[BEEF-vdW] Hf₂CS MAX phase, (0001) in-plane biaxial strain of -1%: DOS within ~0.2 eV of E_F = 0.177 states/eV per atom, E(ε) − E(0) = 3.191 meV atom⁻¹, average of the two in-plane principal stresses (tension taken as positive) = -3.425 GPa
[r²SCAN] intermetallic Ti₂Mo₂AgCu₃ in P4mm: heat of formation = 0.15 eV atom⁻¹
[MN15-L] InAsSSe₂ in P3m1: electron effective mass m* = 0.22 m₀
[mBJ] Cs₃BiO₄ (cesium bismuth oxide) in Imm2: calculated bandgap energy = 3.60 eV
[LAK] Ta₂CuCS₂ in P3m1: cell volume per atom = 15.1 Å^3/atom
[rev-vdW-DF2] Sn₃S₄Te₂ in P3m1, (0001) in-plane biaxial strain of +2%: cell volume per atom = 26.2 Å^3/atom
[GGA-PBEsol] Ba₃W₂O₉ (barium tungsten oxide) in R3̄m, at a pressure of 1.5 GPa: cell volume per atom = 13.8 Å^3/atom; vs measured: Ba3W2O9 (R-3c) at ambient pressure: volume 14.80 Å³/atom (diffraction)
[PET-OMat-S (machine-learned potential)] Pb₅HgSe₆ (lead mercury selenide) in C2/m: cell volume per atom = 29.1 Å^3/atom
[GGA-PBEsol] intermetallic Mn₃Fe₂Pt in P3m1 (remark: not the ground state; doubtful): cell volume per atom = 11.3 Å^3/atom
[GGA-PBEsol] intermetallic SrMnSn in P4/nmm, at a pressure of 1.5 GPa: net magnetic moment μ = 0.00 Bohr magnetons per atom
[r²SCAN-L] AgInTe₂ (silver indium telluride) in Pmn2₁: calculated bandgap energy = 0.00 eV; vs measured: AgInTe2 (chalcopyrite, I-42d): band gap 0.96 eV
[HSE06+D3] CF₅NS₂ in P1̄, (100) in-plane biaxial strain of +1% (remark: doubtful): electron effective mass m* = 4.21 m₀
[r²SCAN] intermetallic TiAgPtAl in I4̄m2, keeping the TiCoPtAl lattice: average nearest-neighbour interatomic distance = 2.635 Å, average Ag-site bond length (12 nearest neighbors) = 2.683 Å
[BEEF-vdW] Rb3TaTe4 in I-43m: heat of formation = -0.81 eV atom⁻¹
[HISS] Ti4MnPd3 in P4/mmm: calculated bandgap energy = 0.00 eV
[rVV10] TiBrI₂ in Ama2, +2% [010] uniaxial strain (remark: doubtful): cell volume per atom = 33.5 Å^3/atom
[MS1] TiRuRhB in F-43m: DOS within ~0.2 eV of E_F = 0.089 states/eV per atom
[LC-ωPBE] O in P4₁2₁2: calculated bandgap energy = 9.93 eV
[r²SCAN+D3(BJ)] CuZrF6 in I4/m (remark: doubtful): electron effective mass m* = 1.63 m₀
[GGA-PBEsol] Mg₂PbGeO₄ in Cm: electron effective mass m* = 1.36 m₀
[r²SCAN] ZnSnO₃ (zinc tin oxide) in R32: hole effective mass (harmonic mean over directions) = 1.654 m₀
[GGA-PBEsol] intermetallic Co₂Sn₃Pb in Fmm2: Debye temperature from elastic wave velocities = 290.3 K
[r²SCAN] Ni6PdCo in P4/mmm: net magnetic moment μ = 0.82 Bohr magnetons per atom
[MS1] HfMn3Ga8 in P3m1: DOS within ~0.4 eV of E_F = 0.437 states/eV per atom, spin polarization near the Fermi level = -13.37 %, largest atomic spin magnetic moment = 3.949 Bohr magnetons
[r²SCAN] Ag₂YGaGeO₆ in C2: cell volume per atom = 14.1 Å^3/atom
[r²SCAN] β-Ga2O3 in C2/m: unit-cell edge length a = 12.28 Å, length of lattice vector b = 3.048 Å, c-axis length = 5.828 Å, density ρ = 5.876 g/cc, average nearest-neighbour interatomic distance = 1.868 Å, lattice angle β of the conventional cell = 103.8 degrees; vs measured: a = 4.982, c = 13.433 Å (298 K, on the paper's own axes), density 5.88 g/cm³ (beta)
[HSE] CoMn₂NbO₆ (cobalt manganese niobium oxide) in P1 (remark: doubtful: it includes the strain energy of another functional's geometry): heat of formation = -2.08 eV atom⁻¹
[GGA-PBEsol] intermetallic Sc₄IrCoPt₂ in R3̄m, keeping the Sc₄IrCoNi₂ lattice: average nearest-neighbour interatomic distance = 2.675 Å, average Pt-site bond length (8 nearest neighbors) = 2.709 Å
[rev-vdW-DF2] VSe₅ (vanadium selenide) in Cmcm, ferromagnetic: spin polarization near the Fermi level = 59.49 %, largest atomic spin magnetic moment = 1.066 Bohr magnetons
[WC] GdScP₂ (gadolinium scandium phosphide) in R3̄m: DOS within ~0.2 eV of E_F = 0.134 states/eV per atom, spin polarization near the Fermi level = 9.14 %, largest atomic spin magnetic moment = 6.948 Bohr magnetons
[optB88-vdW] CO₂ in Pa3̄ (remark: doubtful): hole effective mass (harmonic mean over directions) = 4.015 m₀
[HISS+SOC] AuCoO2 in P63/mmc, -2.25% uniaxial strain along [0001], other dimensions held: calculated bandgap energy = 1.66 eV